Computed values

Q: What does PBE give for Ba3 Cd1 O9 Sb2 (space group P-3m1)?
A: The formation energy from the elements is -2.00 eV per atom.

Task: estimate the PBEsol result for Ga4P3As (space group Amm2).
Answer: hole effective mass m_h* harmonically averaged over directions 0.185 m_0

Task: estimate the PET-OMAD-S (machine-learned potential) result for ordered Sc0.5In0.25Al0.25N (space group P2/m).
Answer: K_0 207 GPa

Q: What does r2SCAN+rVV10 give for Nb2WMoSe8 (space group Imm2)?
A: The lattice parameter a is 3.385 Å, the b-axis lattice constant is 26.00 Å, the lattice parameter c is 5.866 Å, the mass density is 7.061 g/cm3 and the nearest-neighbor distance averaged over all atoms is 2.564 Å.

Task: estimate the PBE result for Co5Ge3C (space group P63/mcm).
Answer: average volume per atom 11.4 Å³ per atom

Q: What does PBEsol give for Cu2 Ga1 O4 Sc1 (space group P-3m1) (ε_[0001] = -1.6%, uniaxial)?
A: The lowest zone-center optical phonon frequency (negative if imaginary) is 35.27 cm⁻¹, the average high-frequency dielectric constant is 6.026 and the direction-averaged n(0) is 2.455.

Q: What does SCAN give for C2 Zr3 (space group R3m)?
A: The average volume per atom is 15.8 Å³ per atom.

Task: estimate the SevenNet-l3i5 (machine-learned potential) result for O6 Pb1 Sr1 Zr2 (space group Pmm2).
Answer: average volume per atom 15.1 Å³ per atom

Task: estimate the PBEsol result for C2 Hf1 Si1 (space group R3m).
Answer: electron band mass 0.85 m_0

Task: estimate the PBE result for ordered Ga0.75Al0.25P0.75As0.25 (space group Amm2) (ε_[100] = -1.2%, uniaxial).
Answer: d_max from P to its first coordination shell 2.411 Å and average lateral strain 0.265 %

Q: What does RPBE give for In1 N6 Sc2 Y3 (space group P3m1)?
A: The electron band mass is 0.33 m_0.

Q: What does LDA give for C2 Cr1 Hf1 (space group R-3m)?
A: The net magnetization is 0.00 μ_B/atom.

Task: estimate the GW (G0W0 from LDA) result for Cl1 H1 (space group I4mm) (at 1 GPa).
Answer: calculated direct gap E_g,dir 8.394 eV

Q: What does SevenNet-0 (machine-learned potential) give for B1 C2 Ga1 Na2 (space group P-6m2) (remark: without LO-TO splitting)?
A: The highest phonon wavenumber at q = 0 (without LO–TO splitting) is 798 cm⁻¹.

Task: estimate the PBEsol result for Ta1 W1 (space group I4_1/amd).
Answer: D(E) averaged from about 0.4 eV below to about 0.4 eV above E_F 0.734 states/eV per atom

Task: estimate the HSE06@PBE result for ordered Ga0.75Al0.25N (space group Cm) (ε_[001] = +3%, uniaxial).
Answer: calculated band-gap energy 3.53 eV
In experiments on Ga0.75Al0.25N (alloy, P63mc), the band gap is 3.95 eV (film, 106 nm, 300 K, spectroscopic ellipsometry).